First-principles data

vdW-DF-C09 predicts that monoclinic potassium hexabromostannate(IV) (biaxially strained by -1% in the (001) plane) has a mean electron effective mass of 0.60 m_e. DFT (r2SCAN) gives hexagonal NbNi₃Li₂O₈ (P6₃mc, hexagonal) a net magnetic moment of 0.2 μB/atom. MACE-MPA-0 (machine-learned potential) gives monoclinic AlGa₂InO₆ (Cm, monoclinic) a volume of 12 Å³/atom. hybrid DFT (HSE06) predicts that cubic boron nitride has a calculated band gap of 6.0 eV. When it is measured, the band gap is 6.4 eV (cubic). DFT-PBEsol gives La2Mn2O7 (Fd-3m) (on the lattice of Y2Mn2O7) a bulk modulus of 290 GPa. PET-OMat-S (machine-learned potential) gives CaCu5 (P6/mmm) (-0.5% biaxial strain in the (11-20) plane) an energy relative to the unstrained cell of 0.355 meV/atom and a mean in-plane stress, positive in tension of -0.763 GPa. AM05 predicts that high quartz (silicon dioxide) (uniaxial [11̄00] strain of +1.5%, laterally clamped) has an energy relative to the unstrained cell of 1.745 meV/atom and a uniaxial stress, positive in tension of 3.017 GPa. DFT-PBEsol predicts that hexagonal Re₃VZrHf (P6₃mc, hexagonal) (biaxially strained by +3% in the (0001) plane) has a density of states within about 0.4 eV of the Fermi level of 0.786 states/eV per atom, an energy relative to the unstrained cell of 37.72 meV/atom and a mean in-plane stress, positive in tension of 11.67 GPa. MACE-MPA-0 (machine-learned potential) predicts that tetragonal SnHfO₄ (P4̄m2, tetragonal) has a lowest optical phonon at the zone centre (negative if imaginary) of -52.58 cm⁻¹. SevenNet-l3i5 (machine-learned potential) predicts that orthorhombic NbTi₂N₃ (Immm, orthorhombic) (biaxially strained by +2.25% in the (001) plane) has an energy relative to the unstrained cell of 14.54 meV/atom and a mean in-plane stress, positive in tension of 10.30 GPa. optB88-vdW predicts that Co2NiSi6 (I4/mmm) (+2% biaxial strain in the (100) plane, other dimensions held) has a calculated band gap of 0.0 eV. DFT-PBE predicts that tetragonal zirconium oxide has a volume of 12 Å³/atom. In the lab, it shows a volume of 11.13 Å³/atom (diffraction). DFT-PBEsol gives Cs2TiCl3Br3 (R3m) a volume of 32 Å³/atom. DFT-PBEsol predicts that a sheet of ZrSeTe (biaxial in-plane strain ε = -3%) (remark: doubtful) has a work function of 4.9 eV. PBE+D3 predicts that monoclinic BaCsSb₄ (Pm, monoclinic) (biaxially strained by -0.5% in the (100) plane) has a density of states within about 0.2 eV of the Fermi level of 0.292 states/eV per atom. DFT-PBE predicts that Fe2MnNi (P2/m) (remark: not the ground state) has a density of states within about 0.2 eV of the Fermi level of 1.544 states/eV per atom, a mean Fermi velocity of 2.252 10⁵ m/s, a spin polarisation near the Fermi level of 26.28 %, a largest spin moment on one atom of 1.857 μB, a Drude plasma energy (mean over directions) of 5.441 eV and a resistivity times mean free path, ρλ (mean over directions) of 5.283 10⁻¹⁶ Ω m².